Simulation summary

- CdHg2S2Se [R3m], -1.5% biaxial strain in the (0001) plane: r²SCAN cell parameter a 4.185 Å, lattice parameter c 31.61 Å, mass density 6.824 g/cm³, mean nearest-neighbour distance 2.565 Å, shortest center-to-vertex distance in the S coordination polyhedron 2.541 Å, longest S–X distance (X = first-shell neighbor) 2.572 Å
- Pb$_7$SnS$_6$Se$_2$ [P2/m], biaxially strained by +1.5% in the (100) plane: HSE06 cell parameter a 7.263 Å, b 4.305 Å, lattice parameter c 14.29 Å, mass density 7.236 g/cm³, mean nearest-neighbour distance 2.983 Å, shortest center-to-vertex distance in the Pb coordination polyhedron 2.959 Å
- Mg2FeH6 [Fm-3m]: r²SCAN cell parameter a 6.345 Å, mass density 2.873 g/cm³, mean nearest-neighbour distance 1.701 Å [experiment: a = 6.43 Å (diffraction), density = 2.74 g/cm³]
- Fe$_5$Si [P$\bar{6}$2m], biaxially strained by +0.5% in the (0001) plane: PBEsol cell parameter a 4.244 Å, lattice parameter c 3.953 Å, mass density 8.275 g/cm³, mean nearest-neighbour distance 2.428 Å, shortest center-to-vertex distance in the Si coordination polyhedron 2.426 Å, longest Si–X distance (X = first-shell neighbor) 2.451 Å
- UO$_2$Br [Cmcm], uniaxially strained by +2.4% along [100]: rVV10 cell parameter a 4.269 Å, b 20.07 Å, lattice parameter c 4.015 Å, mass density 6.758 g/cm³, mean nearest-neighbour distance 2.358 Å, shortest center-to-vertex distance in the Br coordination polyhedron 2.979 Å [experiment: UO2Br (Cmcm): a = 4.106, b = 20.2, c = 3.98 Å (diffraction, on the paper's own axes)]
- Pt$_5$SnP [P4/mmm]: r²SCAN cell parameter a 3.955 Å, lattice parameter c 7.111 Å, mass density 16.80 g/cm³, mean nearest-neighbour distance 2.539 Å
- Zr$_5$AlC$_2$ [P$\bar{6}$m2]: r²SCAN cell parameter a 3.304 Å, lattice parameter c 15.32 Å, mass density 5.814 g/cm³, mean nearest-neighbour distance 2.515 Å
- tetragonal Mo$_2$B: r²SCAN cell parameter a 5.544 Å, lattice parameter c 4.757 Å, mass density 9.209 g/cm³, mean nearest-neighbour distance 2.377 Å, shortest center-to-vertex distance in the Mo coordination polyhedron 2.377 Å, longest Mo–X distance (X = first-shell neighbor) 3.033 Å [experiment: a = 5.543, c = 4.735 Å (experimental value quoted from Kiessling), density = 9.26 g/cm³ (tetragonal)]
- Cd$_2$SeTe [P4/nmm]: r²SCAN cell parameter a 4.176 Å, lattice parameter c 11.81 Å, mass density 6.955 g/cm³, mean nearest-neighbour distance 2.829 Å, shortest center-to-vertex distance in the Cd coordination polyhedron 2.765 Å, longest Cd–X distance (X = first-shell neighbor) 3.220 Å
- Pt$_2$In [P6$_3$/mmc], at 5 gigapascals: r²SCAN cell parameter a 4.514 Å, lattice parameter c 5.609 Å, mass density 16.95 g/cm³, mean nearest-neighbour distance 2.672 Å, shortest center-to-vertex distance in the In coordination polyhedron 2.606 Å, longest In–X distance (X = first-shell neighbor) 2.959 Å
- RuWMoO8 [Cm], -0.75% biaxial strain in the (100) plane: PBEsol cell parameter a 20.31 Å, b 3.797 Å, lattice parameter c 3.722 Å, mass density 5.888 g/cm³, mean nearest-neighbour distance 1.848 Å, shortest center-to-vertex distance in the W coordination polyhedron 1.761 Å
- Ca$_2$ZnNSb [P2$_1$/m], biaxially strained by +1% in the (100) plane: HSE06 cell parameter a 6.920 Å, b 4.066 Å, lattice parameter c 8.372 Å, mass density 4.177 g/cm³, mean nearest-neighbour distance 2.252 Å, shortest center-to-vertex distance in the Sb coordination polyhedron 2.580 Å
- YbMn$_2$Ge$_2$ [I4/mmm]: PBEsol (remark: not the ground state) cell parameter a 3.883 Å, lattice parameter c 10.69 Å, mass density 8.825 g/cm³, mean nearest-neighbour distance 2.514 Å [experiment: a = 4.067, c = 10.871 Å (CeAl2Ga2 type)]
- TiSTe [P3m1], +1.2% biaxial strain in the (0001) plane: r2SCAN+D3(BJ) cell parameter a 3.625 Å, lattice parameter c 18.78 Å, mass density 4.837 g/cm³, mean nearest-neighbour distance 2.538 Å, shortest center-to-vertex distance in the Te coordination polyhedron 2.793 Å, longest Te–X distance (X = first-shell neighbor) 2.795 Å
- Mg4IrAuIn2 [P-6m2]: r²SCAN cell parameter a 4.643 Å, lattice parameter c 8.576 Å, mass density 7.427 g/cm³, mean nearest-neighbour distance 2.718 Å
- Fe$_3$AlInSi$_3$ [P$\bar{1}$]: HSE06 cell parameter a 4.566 Å, b 6.413 Å, lattice parameter c 7.622 Å, mass density 6.494 g/cm³, mean nearest-neighbour distance 2.303 Å, shortest center-to-vertex distance in the Fe coordination polyhedron 2.212 Å
- Zr$_3$Ti$_3$CN$_2$ [P31m]: r²SCAN cell parameter a 5.475 Å, lattice parameter c 5.091 Å, mass density 5.746 g/cm³, mean nearest-neighbour distance 2.168 Å
- Ag3BiSe4 [I-42m]: r²SCAN cell parameter a 6.104 Å, lattice parameter c 12.15 Å, mass density 6.227 g/cm³, mean nearest-neighbour distance 2.625 Å, shortest center-to-vertex distance in the Se coordination polyhedron 2.611 Å, longest Se–X distance (X = first-shell neighbor) 2.713 Å
- MgGa$_2$SnN$_4$ [Pmm2], uniaxially strained by -2.4% along [010]: HSE06 cell parameter a 3.280 Å, b 6.434 Å, lattice parameter c 4.723 Å, mass density 5.639 g/cm³, mean nearest-neighbour distance 1.961 Å, shortest center-to-vertex distance in the Ga coordination polyhedron 1.882 Å
- InCuTiCl6 [P312], -0.75% biaxial strain in the (0001) plane: HSE06 cell parameter a 6.402 Å, lattice parameter c 6.983 Å, mass density 2.940 g/cm³, mean nearest-neighbour distance 2.460 Å, shortest center-to-vertex distance in the Cu coordination polyhedron 2.538 Å, longest Cu–X distance (X = first-shell neighbor) 2.538 Å
- NaHSe [P2$_1$/m]: HSE06 cell parameter a 4.109 Å, b 4.705 Å, lattice parameter c 6.209 Å, mass density 2.895 g/cm³, mean nearest-neighbour distance 1.888 Å, interaxial angle β in the conventional cell 100.2 deg
- Ta6VFe [Fmmm]: r²SCAN cell parameter a 6.356 Å, b 6.360 Å, lattice parameter c 13.03 Å, mass density 15.04 g/cm³, mean nearest-neighbour distance 2.738 Å
- cubic Hf3N4 [I-43d], +1.2% uniaxial strain along [111]: HSE06 cell parameter a 6.708 Å, mass density 13.02 g/cm³, mean nearest-neighbour distance 2.193 Å, shortest center-to-vertex distance in the Hf coordination polyhedron 2.193 Å, longest Hf–X distance (X = first-shell neighbor) 2.489 Å, average transverse strain -0.302 % [experiment: unstrained Hf3N4 (Th3P4 type, I-43d): a = 6.701 Å; unstrained Hf3N4 (cubic (c-Hf3N4), I-43d): density = 13.06 g/cm³]
- TiMoS$_2$Te$_2$ [P$\bar{6}$m2], biaxially strained by +1.5% in the (0001) plane: rev-vdW-DF2 cell parameter a 3.487 Å, lattice parameter c 12.57 Å, mass density 5.808 g/cm³, mean nearest-neighbour distance 2.605 Å, shortest center-to-vertex distance in the Ti coordination polyhedron 2.487 Å, longest Ti–X distance (X = first-shell neighbor) 2.487 Å